Calculated properties

Y3Cu3Sb4 (I-43d) | r2SCAN+rVV10 | V/N: 22 A^3/atom
CsTaN2 (I-42d) | PBE | V/N: 22 A^3/atom
TaNi4Be2 (P42/mnm) | r2SCAN | V/N: 11 A^3/atom
MgNiBr6 (Pnn2) | r2SCAN+rVV10 | V/N: 26 A^3/atom
Mg2(PO4)F (I41/amd) | r2SCAN+U | V/N: 11 A^3/atom
MgZr2N (P-3m1) | r2SCAN+rVV10 | V/N: 18 A^3/atom
La3Y3FePb2 (P-62m) | PBEsol | V/N: 29 A^3/atom
LuYF6 (Fm-3m) | r2SCAN | V/N: 20 A^3/atom
Mo2CoBe3 (P63/mmc) | r2SCAN | V/N: 11 A^3/atom
Ba3H5Cl (R3m) | r2SCAN+rVV10 | V/N: 21 A^3/atom
O'3-sodium nickel oxide | r2SCAN+U | V/N: 10 A^3/atom [experimental value: volume = 9.98 Å³/atom (diffraction)]
TlInCl4 (P2/c) | HSEsol | V/N: 31 A^3/atom
Na2GeN2 (P-4m2) | HSEsol | V/N: 12 A^3/atom
LiFeP3O9 (P1) | r2SCAN+U | V/N: 15 A^3/atom
RbLuHf2O6 (P-3m1) | HSE06 | V/N: 13 A^3/atom
NiRhCuSn (F-43m) | r2SCAN | V/N: 14 A^3/atom